Simulation summary

## SnGeSeTe [Pmn21], -0.75% uniaxial strain along [100]
rev-vdW-DF2 results
volume: 27.9 Å^3/atom

## Ti2BiLaO6 [P4/mmm, no. 123]
GGA-PBEsol results
volume: 12.1 Å^3/atom

## CdLu2S4 thiospinel
GGA-PBEsol results
volume: 23.5 Å^3/atom
experimental value: volume = 23.41 Å³/atom (diffraction)

## ordered Sn0.2Si0.3Ge0.5 [R3m, no. 160], -0.75% uniaxial strain along [0001]
GGA-PBE results
volume: 24.9 Å^3/atom

## Ge2InSbTe5 [P3m1, no. 156], -1.5% uniaxial strain along [1-100]
rev-vdW-DF2 results
volume: 30.9 Å^3/atom

## CuAu-ordered In0.5Ga0.5P [P-4m2, no. 115]
GGA-PBE results
volume: 23.5 Å^3/atom

## Pt2Co3Fe3 [Pmmm, no. 47], +1.5% uniaxial strain along [100]
EAM (force field) results
volume: 11.8 Å^3/atom

## ordered Sn0.5Ge0.5SSe [Pm, no. 6]
PET-OMAD-S+D3(BJ) (machine-learned potential) results
volume: 20.8 Å^3/atom